Computed values

formula; symmetry; case; functional; result; measured
disodium chromate; R-3; biaxial ε∥ = -1%, (0001) plane; DFT-r2SCAN; "min. optical phonon freq. at Γ (imag. as negative) 52.99 1/cm; direction-averaged optical dielectric constant 2.575; polarization-averaged long-wavelength refractive index 1.605; optical anisotropy Δn (ne − no) 0.004"; unstrained Na2CrO4 (Cmcm): refractive index = 1.765 (powder, at 589 nm, least principal value, grain immersion in white light)
C6 Si5 Ta1; P-4m2; -; PET-MAD-S 1.6 (machine-learned potential); min. optical phonon freq. at Γ (imag. as negative) 119.5 1/cm; -
Cu1 Ga1 La1 Pd1; R3m; -; DFT-PBEsol; min. optical phonon freq. at Γ (imag. as negative) 69.49 1/cm; -
GaBiS4; Cmmm; -; WC; min. optical phonon freq. at Γ (imag. as negative) -100.1 1/cm; -